Calculated properties

Mn₂.₅Sc₂.₅Ge₃ [P6₃/mcm], random solid solution
functional: r²SCAN
cell volume per atom: 17.9 Å^3/atom

Sn₀.₀₅Hf₀.₉₅O₂ [P2₁/c], random solid solution
functional: r²SCAN
cell volume per atom: 11.5 Å^3/atom

Zr₀.₂₅Fe₀.₇₅Pt₃ [Pm3̄m], random solid solution
functional: r²SCAN
cell volume per atom: 15.1 Å^3/atom

Ta2NbSe2S4 [Cm]
functional: r2SCAN+rVV10
cell volume per atom: 20.7 Å^3/atom

YCrO4 [I41/amd]
functional: r²SCAN
cell volume per atom: 13.2 Å^3/atom
experiment: volume 13.17 Å³/atom (diffraction)

TiCu₀.₅Ni₀.₅Si [Pnma], random solid solution
functional: r²SCAN
cell volume per atom: 13.3 Å^3/atom

Ga7AlP8 [F-43m]
functional: r²SCAN
cell volume per atom: 20.3 Å^3/atom

Y₆Zn₂₃P [Fm3̄m]
functional: r²SCAN
cell volume per atom: 16.9 Å^3/atom

LaI₂F [P6₃/mmc]
functional: r2SCAN+rVV10
cell volume per atom: 31.1 Å^3/atom

β-GaS [P6₃/mmc]
functional: r2SCAN+rVV10
cell volume per atom: 21.6 Å^3/atom
experiment: volume 21.57 Å³/atom (diffraction)

Ta₅MnRu₄ [P4/mmm]
functional: r²SCAN
cell volume per atom: 15.4 Å^3/atom

α-Zn₂V₂O₇
functional: r²SCAN
cell volume per atom: 13.2 Å^3/atom
experiment: Zn2V2O7 (C2/m): volume 12.71 Å³/atom (diffraction)

MgTe [F4̄3m]
functional: r2SCAN+rVV10
cell volume per atom: 33.4 Å^3/atom
experiment: MgTe (P63mc): volume 33.00 Å³/atom (diffraction)

YH₂Cl [R3̄m]
functional: r2SCAN+rVV10
cell volume per atom: 14.4 Å^3/atom

Ni0.5Mg1.5V2O7 [P21/c], random alloy
functional: r2SCAN+U
cell volume per atom: 11.6 Å^3/atom

RuIrO₄ [Cmmm]
functional: r²SCAN
cell volume per atom: 10.5 Å^3/atom

Cr₂F₅ [C2/c]
functional: r2SCAN+U
cell volume per atom: 12.8 Å^3/atom
experiment: volume 12.85 Å³/atom (diffraction)

ZnSbO₂Cl [P2₁/m]
functional: r2SCAN+rVV10
cell volume per atom: 16.1 Å^3/atom

Cu2GeTe0.733S2.267 [Imm2], random alloy
functional: r2SCAN+rVV10
cell volume per atom: 19.9 Å^3/atom

Ca₀.₂₆₇Mg₀.₇₃₃CN₂ [R3̄m], random solid solution
functional: r²SCAN
cell volume per atom: 11.7 Å^3/atom

Sr₄Hf₀.₂₈₆Ti₂.₇₁₄O₁₀ [I4/mmm], random solid solution
functional: r²SCAN
cell volume per atom: 12.8 Å^3/atom

PbSnIBr₃ [Cmcm]
functional: r2SCAN+rVV10
cell volume per atom: 37.9 Å^3/atom

Fe₀.₂₅V₀.₇₅ [Im3̄m], random solid solution
functional: r²SCAN
cell volume per atom: 12.7 Å^3/atom

Al0.75B0.25N [P63mc], random alloy
functional: r²SCAN
cell volume per atom: 9.2 Å^3/atom

Rh₀.₇₅Fe₀.₂₅Ga₃ [P4₂/mnm], random solid solution
functional: r²SCAN
cell volume per atom: 16.9 Å^3/atom

La₃P₂ [P3̄m1]
functional: r2SCAN+rVV10
cell volume per atom: 31.8 Å^3/atom

La₂Cu₂O₅ [Pbam]
functional: r²SCAN
cell volume per atom: 12.4 Å^3/atom
experiment: volume 12.52 Å³/atom (296 K, diffraction)

TaCo₁.₅Ir₁.₅ [Pm3̄m], random solid solution
functional: r²SCAN
cell volume per atom: 13.6 Å^3/atom

Y₀.₆₂₅La₀.₃₇₅ScO₃ [Pnma], random solid solution
functional: r²SCAN
cell volume per atom: 12.7 Å^3/atom

KTlCdTe₂ [C2/m]
functional: r2SCAN+rVV10
cell volume per atom: 36.3 Å^3/atom

Ba₄Mn₃ScO₁₂ [R3̄m]
functional: r²SCAN
cell volume per atom: 13.2 Å^3/atom

Bi2S0.75Se2.25 [Pnma], random alloy
functional: r2SCAN+rVV10
cell volume per atom: 27.7 Å^3/atom